compound	space group	method	result	expt.
Ta5Ni13Pd2	No. 59	DFT (r2SCAN)	shear modulus μ 85 GPa; Young's modulus 228 GPa	-
Nd2Zr2O7	No. 227	DFT (r2SCAN)	average volume per atom 13.9 Å^3/atom	volume 13.86 Å³/atom (diffraction)